## TaHg₃ [Pm3̄m, no. 221]
GGA-PBEsol results
remark: doubtful
density of states within about 0.2 eV of the Fermi level: 0.340 states/eV per atom
mean Fermi velocity: 5.957 10⁵ m/s

## TiSiC₂ [P3m1, no. 156]
GGA-PBE results
bulk modulus: 182 GPa

## Sr₃CdIrO₆ [R3̄c, no. 167]
MACE-MPA-0 (machine-learned potential) results
volume: 14.8 Å³ per atom

## indium arsenide [Pa3̄, no. 205]
PET-OMat-S (machine-learned potential) results
Vickers hardness (empirical estimate): 3.673 GPa
longitudinal speed of sound in a polycrystal: 3.666 km/s
transverse speed of sound in a polycrystal: 2.040 km/s
elastic Debye temperature: 225.6 K
observed: InAs (F-43m): Knoop hardness = 4.22 GPa, longitudinal speed of sound = 4.35 km/s, transverse speed of sound = 2.35 km/s, Debye temperature = 262 K

## ZnSn₃O₄ [P4mm, no. 99]
GGA-PBEsol results
hole mass (harmonic mean over directions): 0.848 m_e

## vanadium(III) oxybromide, freestanding sheet
GGA-PBEsol results
density of states within about 0.2 eV of the Fermi level: 0.828 states/eV per atom
spin polarisation near the Fermi level: 100 %
largest spin moment on one atom: 1.832 μB

## Sr₃Hf₂SnO₉ [P4/mmm, no. 123], at 2.5 GPa
r²SCAN results
hole mass (harmonic mean over directions): 1.313 m_e

## SnSiO₄ [P3̄m1, no. 164]
GGA-PBE results
formation energy: -1.82 eV per atom

## BaIn₂Al₂ [Imm2, no. 44], +3.6% biaxial strain in the (001) plane
r2SCAN+D3(BJ) results
density of states within about 0.2 eV of the Fermi level: 0.315 states/eV per atom

## Ta₂W₂CN₃ [P4/mmm, no. 123], at 8 GPa
r²SCAN results
calculated band gap: 0.00 eV

## Ni₄Zn₃Si₃ [Pm, no. 6]
GGA-PBEsol results
mean distance from the Zn site to its 11 nearest neighbours: 2.612 Å

## InScN₂ [P3m1, no. 156], on the lattice of InAlN2
GGA-PBEsol results
mean distance to the nearest neighbour: 2.017 Å
mean distance from the Sc site to its 4 nearest neighbours: 2.004 Å